Calculated properties

Ca2LaAlN in Cmmm
functional: DFT-HSE06
volume: 25 Å³ per atom

YLa4Mg5 in P4/mmm, No. 123
functional: DFT-PBEsol
volume: 29 Å³ per atom

TiPt8 in I4/mmm, Ge substituting for Pt (next to 11 Pt and 1 Ti), 2.5% Ge
functional: DFT-r2SCAN
density of states within about 0.4 eV of the Fermi level: 0.764 states/eV per atom

NiCo3BaO8 in R-3m, No. 166, Cu-on-Ni substitution, 1 of 4 replaced
functional: DFT-r2SCAN
lattice constant a: 5.609 Å
lattice constant c: 18.73 Å
mean distance from the doped site to its 6 nearest neighbours: 1.963 Å
change in volume per atom: 0.918 %

Heusler Co2MnGe, Ta-on-Ge substitution, 12.5% Ta doping
functional: DFT-PBEsol
density of states within about 0.4 eV of the Fermi level: 0.412 states/eV per atom
spin polarisation near the Fermi level: 53.25 %
net spin moment of the cell: 41 μB
largest spin moment on one atom: 3.134 μB

wolframite-type gallium tantalate in P2/c, No. 13
functional: B3PW91
computed band gap: 5.4 eV
expt.: band gap = 4.61 eV (powder, diffuse reflectance)

HfY2MgO6 in R3, No. 146, neutral interstitial Hf, 40-atom cell, μ_i = μ_i(pure element)
functional: DFT-r2SCAN
defect formation energy: 6.4 eV

TaSnSSe3, sheet
functional: DFT-r2SCAN
density of states within about 0.4 eV of the Fermi level: 0.315 states/eV per atom

ZnRh9W2 in P4/mmm, No. 123, In-on-Zn substitution, 1 of 4 replaced
functional: DFT-PBEsol
density of states within about 0.4 eV of the Fermi level: 0.744 states/eV per atom

Pd2CoSe4 in C2/m, No. 12
functional: DFT-r2SCAN
energy of formation: -0.3 eV per atom

wurtzite silicon carbide, Ir-on-Si substitution, 4.17% Ir doping
functional: DFT-HSE06
remark: doubtful: the run may have ended in a false, metastable or unconverged electronic or spin state
computed widest gap near the Fermi level: 1.877 eV
computed gap between filled and empty levels: 0.000 eV
expt.: undoped SiC (2H, P63mc): band gap = 3.2 eV

W2CaB6 in Immm, No. 71, neutral Ca-on-W antisite defect, 27-atom cell, μ_i = μ_i(pure element)
functional: rev-vdW-DF2
remark: doubtful: it includes the strain energy of another functional's geometry
defect formation energy: 3.6 eV

La2CN3Cl in Cmmm, No. 65, neutral La vacancy (6-fold site), 28 atoms per supercell
functional: DFT-HSE06
mean outward shift of the defect site's first shell of neighbours: -0.059 Å
largest shift of a host atom: 1.730 Å

lithium antimonate (LiSbO3) in R-3c, No. 167, (11-20) surface plane, 5.2 Å thick film
functional: DFT-HSE06
electron affinity: 5.0 eV

hafnium monosilicide (HfSi) in Fm-3m, No. 225
functional: MS2
density of states within about 0.4 eV of the Fermi level: 0.275 states/eV per atom

dimolybdenum carbide (Mo2C) in P-31m, No. 162, (10-10) surface plane, 9.0 Å thick film
functional: r2SCAN+SOC
work function: 4.5 eV
expt.: Mo2C (phase not stated): work function = 4.74 eV